Simulation summary

Ni₃Sb₂ (Ibam) by HSEsol => average DOS within approximately ±0.2 eV of the Fermi level 0.362 states/eV per atom
Hf₃Zr₂RuN₆ (P3m1) by PBEsol => volume 11.5 Å3/atom
Hf₃Zr₃PtSb₂ (P6̄2m), +2% biaxial strain in the (0001) plane by PBEsol => volume 21.5 Å3/atom
AgZn₂GaO₄ (Aem2) by vdW-DF-cx (remark: doubtful: it includes the strain energy of another functional's geometry) => heat of formation -1.34 eV per atom
C₈H₈Br₄ (P2₁/c), +2.25% biaxial strain in the (001) plane by r2SCAN+D4+SOC => computed minimum vertical band gap 3.663 eV
Co₂Ni₉As (P4/mmm) by v2-sregTM => magnetic moment per atom 0.71 μ_B/atom
Ag₅Cu₃ (Amm2), +1.6% uniaxial strain along [010] by r2SCAN-L => average DOS within approximately ±0.2 eV of the Fermi level 0.267 states/eV per atom
InB₅P₃Sb₃ (P3m1) by RPA@r2SCAN => heat of formation 0.04 eV per atom
V₂MoSe₆ (P1), P1 order by HSE06+D3(BJ) => computed electronic band gap 0.00 eV
NbRh₂ (Fd3̄m), on the lattice of NbCo2 by r2SCAN => incompressibility 630 GPa
ordered Sn₀.₅Ge₀.₅Se (P4/mmm) by r2SCAN => c44 24.08 GPa, isotropic Poisson ratio (VRH) 0.230, polycrystalline longitudinal sound velocity 4.287 km s⁻¹, polycrystalline transverse sound velocity 2.538 km s⁻¹, Debye temperature (elastic) 286.9 K
tantalum disulphide (R3̄m) by LDA => average DOS within approximately ±0.2 eV of the Fermi level 0.474 states/eV per atom, average Fermi velocity 5.467 10⁵ m/s
BaCeCo₂O₆ (P4/mmm) by PBEsol => calculated density 7.468 g/cm3, avg. NN distance rNN 2.039 Å, unit-cell parameter a 3.811 Å, unit-cell parameter c 7.521 Å, mean bond length between the Co site and its 6 nearest neighbours 1.906 Å
In₄PbGe₃Te₄ (Pm), +2.25% biaxial strain in the (001) plane by HSE06+D3(BJ) => average in-plane stress (σxx + σyy)/2 (tensile > 0) 1.479 GPa
HfVN₂ (Pmmn) by PET-OMat-S (machine-learned potential) (remark: not the ground state) => lowest Γ-point phonon frequency excluding acoustic modes (imaginary reported as negative) -212.5 cm⁻¹
ordered Y₃Sc₀.₅In₀.₅N₄ (P2/m), +0.8% uniaxial strain along [100] by r2SCAN => distance from Sc to its farthest first-shell neighbor 2.371 Å, mean transverse strain ε_trans -0.173 %
In₅AlP₆ (Pm), +1.5% biaxial strain in the (010) plane by HSE06 => distance from In to its farthest first-shell neighbor 2.618 Å, lattice strain Δd/d0 of the (010) planes -0.936 %
Nb₃SnS₅Se₃ (P3m1), at 1 GPa by r2SCAN+rVV10 => average DOS within approximately ±0.4 eV of the Fermi level 0.481 states/eV per atom
LiFeBr₂I₂ (C2), +1.5% biaxial strain in the (001) plane by SevenNet-0 (machine-learned potential) => volume 37.9 Å3/atom
C₃H₅N₅ (P2₁/c), at 4 GPa by r2SCAN+D3(BJ) => volume 7.4 Å3/atom; vs experiment: C3H5N5 (P21/c) at ambient pressure: volume = 9.31 Å³/atom (295 K, diffraction)
UNiP₂ (P4/nmm), +1.5% biaxial strain in the (001) plane, other dimensions held by r2SCAN => magnetic moment per atom 0.36 μ_B/atom
Mg2TeO5 (C2/c) by mTASK => computed electronic band gap 4.42 eV
KCN5O2 (Cc), -1.5% biaxial strain in the (001) plane by r2SCAN => volume 13.6 Å3/atom
Ag4SnSiS6 (Cm) by HSE06 => computed electronic band gap 0.93 eV
BaGa₂B₂O₇ (Cmcm), -4.5% biaxial strain in the (001) plane by r2SCAN => volume 11.8 Å3/atom; vs experiment: unstrained BaGa2B2O7 (Cmcm): volume = 12.36 Å³/atom (diffraction)
ordered HgS₀.₂Te₀.₈ (Imm2) by PET-OMAD-S (machine-learned potential) => volume 32.5 Å3/atom
TiMo₂CrN₄ (P3m1) by MACE-MPA-0 (machine-learned potential) => c44 152.3 GPa, isotropic Poisson ratio (VRH) 0.303, polycrystalline longitudinal sound velocity 8.649 km s⁻¹, polycrystalline transverse sound velocity 4.599 km s⁻¹, Debye temperature (elastic) 719.9 K
TiTe3 (P4/mmm), +2% biaxial strain in the (110) plane, other dimensions held by PBEsol => magnetic moment per atom 0.47 μ_B/atom
BaLaNiSbO₆ (Cm), at 4 GPa by evGW0@r2SCAN => computed electronic band gap 4.63 eV
Hf₃NbAl₁₂ (Im3̄m) by r2SCAN => volume 16.4 Å3/atom
Ag3CuRu2 (Amm2), +0.75% biaxial strain in the (001) plane by r2SCAN => unit-cell parameter a 4.705 Å, b lattice parameter 2.740 Å, unit-cell parameter c 14.55 Å, calculated density 10.43 g/cm3, avg. NN distance rNN 2.710 Å, min. Ru–1NN distance 2.663 Å
HfSn2PtSe8 (P2/m) by r2SCAN+D3(BJ) => unit-cell parameter a 6.178 Å, b lattice parameter 7.465 Å, unit-cell parameter c 6.575 Å, calculated density 6.806 g/cm3, avg. NN distance rNN 2.597 Å, conventional unit-cell parameter β 90.35 deg